{"compound": "ordered Sr0.5Ca0.5F2", "space_group": "P4/nmm, no. 129", "system": "4 + 4 superlattice", "method": "LDA (VWN)", "computed band gap [eV]": 6.5}
{"compound": "LaZrCo2SiGe", "space_group": "P2/m, no. 10", "system": "1 + 1 superlattice", "method": "r2SCAN", "density [g/cm³]": 6.866, "mean distance to the nearest neighbour [Å]": 2.571, "lattice constant a [Å]": 7.139, "lattice constant b [Å]": 4.188, "lattice constant c [Å]": 7.260, "β of the conventional cell [°]": 90.06}
{"compound": "AgGa3P2Se2", "space_group": "P-4m2, no. 115", "method": "HSE06", "computed band gap [eV]": 1.6}
{"compound": "CaTlSCl", "system": "isolated sheet, two layers, parallel, Tl over Cl", "method": "HSE06", "computed band gap [eV]": 1.5}
{"compound": "MnSeTe", "system": "isolated sheet, two layers, turned 180°, Se over Se", "method": "r²SCAN+rVV10", "remark": "doubtful", "work function [eV]": 4.8}
{"compound": "TiFe2Al", "space_group": "Fm-3m", "observed": "a = 5.879 Å", "method": "PBEsol", "lattice constant a [Å]": 5.755, "density [g/cm³]": 6.500, "mean distance to the nearest neighbour [Å]": 2.492, "mean distance from Ti to its 8 nearest neighbours [Å]": 2.492}
{"compound": "intermetallic Ni3Cd", "space_group": "P6_3/mmc, no. 194", "method": "HSE03", "remark": "doubtful", "volume [Å³ per atom]": 13}
{"compound": "RbKH2S2O6", "space_group": "P1", "system": "1 + 1 superlattice", "method": "HSE06+BSE", "binding energy of the lowest direct exciton [eV]": 2.303, "energy of the lowest bright exciton [eV]": 4.384, "refractive index at 589 nm with excitons": 1.688}